{"compound": "hexagonal SrHOCl", "space_group": "P63mc, #186", "method": "SCAN+rVV10", "volume [A^3/atom]": 18.2}
{"compound": "Ag2ZnTiTe4", "space_group": "I-4", "method": "SevenNet-l3i5 (machine-learned potential)", "volume [A^3/atom]": 32.2}
{"compound": "D0c AlPt3", "method": "PET-OMat-S (machine-learned potential)", "volume [A^3/atom]": 15.1}
{"compound": "monoclinic Sc4GeO8", "space_group": "C2/m, #12", "method": "DFT (PBEsol)", "volume [A^3/atom]": 11.8}
{"compound": "monoclinic BaSI", "space_group": "C2/m, #12", "method": "DFT (PBEsol)", "volume [A^3/atom]": 34.9}
{"compound": "rhombohedral B6P", "space_group": "R-3m, #166", "method": "PET-MAD-S 1.6 (machine-learned potential)", "volume [A^3/atom]": 8.7}
{"compound": "tetragonal SiO2", "space_group": "I-42d, #122", "method": "HISS", "volume [A^3/atom]": 15.5, "experiment": "SiO2 (P3121): volume 12.56 Å³/atom (diffraction)"}
{"compound": "cubic BiPtSc", "space_group": "F-43m, #216", "method": "DFT (PBEsol)", "volume [A^3/atom]": 22.3}